Simulation summary

Q: What does DFT-HSE06 give for tetragonal Al2AsInP2 (I-4m2, No. 119) (-3% biaxial strain parallel to (110))?
A: The calculated band-gap energy is 1.92 eV.

Q: What does DFT (LDA) give for KVBr6 (F-43m)?
A: The Voigt–Reuss–Hill shear modulus is 3.33 GPa, the VRH Young's modulus is 9.45 GPa, the C11 is 21.45 GPa, the C12 is 18.98 GPa, the C44 is 6.29 GPa and the largest normal-mode wavenumber at the simulation cell's Brillouin-zone center is 215.8 cm-1.

Q: What does SevenNet-0 (machine-learned potential) give for orthorhombic Ag2CaGeS4 (I222, No. 23)?
A: The formation energy per atom is -0.70 eV per atom.

Task: estimate the DFT-r2SCAN result for tetragonal Au2NiSc3 (P4/mmm, No. 123).
Answer: density of electronic states g(E) within roughly 0.2 eV on either side of the Fermi level 0.656 states/eV per atom, polarization-averaged intraband plasma energy 5.602 eV, in-plane Drude plasma frequency 6.003 eV, ⟨ρλ⟩ (orientational average) 9.663 10⁻¹⁶ Ω m², product of resistivity and electron mean free path in the ab plane 8.711 10⁻¹⁶ Ω m² and ρλ along the c-axis 12.36 10⁻¹⁶ Ω m²

Q: What does DFT-HSE06 give for tetragonal GaMgP (P4/nmm, No. 129)?
A: The cell volume per atom is 19.5 Å3/atom.

Task: estimate the r2SCAN+D3(BJ)-ATM+SOC result for monoclinic AuCuRb2Se2 (C2/m, No. 12).
Answer: calculated band-gap energy 1.54 eV

Q: What does DFT-HSE06 give for tetragonal C4NbTi4 (I4/m, No. 87)?
A: The calculated band-gap energy is 0.00 eV.

Task: estimate the HSE06+D3 result for YBrCl2 (P1) (remark: without LO-TO splitting).
Answer: highest phonon wavenumber at q = 0 (without LO–TO splitting) 271 cm-1

Task: estimate the DFT-PBEsol result for orthorhombic B2MoTa (Amm2, No. 38).
Answer: λe-ph 0.508 and electron MFP at 300 K 7.249 nm

Task: estimate the rev-vdW-DF2 result for rhombohedral AlTe (R3m, No. 160) (P = 4 GPa).
Answer: calculated band-gap energy 0.38 eV

Task: estimate the DFT-PBEsol result for tetragonal GaLa3Zn2 (P4/mmm, No. 123).
Answer: density of electronic states g(E) within roughly 0.2 eV on either side of the Fermi level 1.038 states/eV per atom, Voigt–Reuss–Hill shear modulus 25.98 GPa, VRH Young's modulus 67.08 GPa, C11 73.21 GPa, C12 42.57 GPa and C13 43.74 GPa

Task: estimate the r2SCAN+D3(BJ)-ATM result for orthorhombic CaMgP2Sr (Cmc21, No. 36).
Answer: electron band mass 0.37 m₀

Task: estimate the r2SCAN+D3(BJ)-ATM result for tetragonal BeMgSe2 (I-42d, No. 122).
Answer: average high-frequency dielectric constant 4.949, orientationally averaged refractive index in the long-wavelength limit 2.225 and signed birefringence (nε − nω) -0.007

Task: estimate the MS2 result for hexagonal GeNi3Si2Ti3 (P-62m, No. 189) (lattice fixed to that of Ti3Pd3GeSi2).
Answer: density of electronic states g(E) within roughly 0.2 eV on either side of the Fermi level 0.561 states/eV per atom

Task: estimate the DFT-HSE06 result for orthorhombic C3Si2Zr (Imm2, No. 44) (-3% axial strain in the [010] direction) (remark: without LO-TO splitting).
Answer: highest phonon wavenumber at q = 0 (without LO–TO splitting) 810 cm-1

Task: estimate the PET-MAD-S 1.6 (machine-learned potential) result for tetragonal AlN5Sb4 (I-4m2, No. 119).
Answer: cell volume per atom 16.9 Å3/atom

Q: What does PET-OMAD-S (machine-learned potential) give for orthorhombic Si5Sn (Imm2, No. 44)?
A: The formation energy per atom is 0.07 eV per atom.

Task: estimate the HSEsol result for hexagonal Ir3V (P63/mmc, No. 194).
Answer: calculated band-gap energy 0.00 eV

Q: What does non-SCC DFTB (tight binding) give for w-BN (P63mc) (-3% uniaxial strain along [11-20])?
A: The cell volume per atom is 6.2 Å3/atom.
Measurements on unstrained BN (F-43m) find a volume of 5.91 Å³/atom (diffraction).

Task: estimate the DFT-PBEsol result for PbSb2O6-type CaSb2O6 (P-31m).
Answer: electron band mass 0.39 m₀

Task: estimate the DFT (LDA) result for cubic ordered MgS0.25Se0.75 (Pm-3m, No. 221) (-1.5% strain along the [001] axis, no transverse cell relaxation).
Answer: calculated smallest direct gap 1.832 eV

Task: estimate the DFT-r2SCAN result for tetragonal InRu3Si2 (P4/mmm, No. 123).
Answer: density 9.562 g/cm^3, mean distance to the closest neighbouring atom 2.542 Å, lattice constant a 2.942 Å, lattice constant c 9.515 Å and avg. NN distance at the In site (14 neighbors) 2.932 Å

Task: estimate the PET-OMAD-S (machine-learned potential) result for orthorhombic ordered Ta0.5Nb0.5As (Imm2, No. 44) (remark: without LO-TO splitting).
Answer: highest phonon wavenumber at q = 0 (without LO–TO splitting) 276 cm-1

Q: What does PBEsol on HSE06 bands+SOC give for cubic IrMgScSi (F-43m, No. 216)?
A: The electron mobility (directional average, 300 K) is 202.7 cm²/(V s).

Task: estimate the DFT-PBEsol result for orthorhombic BCuTi (Cmcm, No. 63) (-0.75% biaxial strain parallel to (001)).
Answer: softest optical mode frequency at q = 0 (negative if unstable) 189.7 cm-1

Task: estimate the DFT-r2SCAN result for orthorhombic AgAuBaSn2 (F222, No. 22).
Answer: density of electronic states g(E) within roughly 0.4 eV on either side of the Fermi level 0.379 states/eV per atom and largest normal-mode wavenumber at the simulation cell's Brillouin-zone center 156.6 cm-1

Task: estimate the r2SCAN+rVV10 result for tetragonal Ag8Al (I4/mmm, No. 139).
Answer: cell volume per atom 16.7 Å3/atom

Q: What does DFT-r2SCAN give for monoclinic AlAs2In2P (Cm, No. 8)?
A: The cell volume per atom is 25.6 Å3/atom.

Q: What does rSCAN give for tetragonal Pd2PtV (P4/mmm, No. 123) (-0.8% biaxial strain parallel to (100))?
A: The magnetic moment per atom is 0.34 μB/atom.

Q: What does DFT-r2SCAN give for orthorhombic ordered Mg0.4Cd0.6S0.8Se0.2 (Imm2, No. 44)?
A: The formation energy per atom is -1.13 eV per atom.

Task: estimate the AM05 result for tetragonal AgHfPdPt (I-4m2, No. 119).
Answer: density of electronic states g(E) within roughly 0.2 eV on either side of the Fermi level 0.339 states/eV per atom and mean Fermi velocity ⟨vF⟩ 5.889 10⁵ m/s

Q: What does HISS give for orthorhombic Cu2O5Sr3 (Immm, No. 71)?
A: The density of electronic states g(E) within roughly 0.4 eV on either side of the Fermi level is 0.146 states/eV per atom.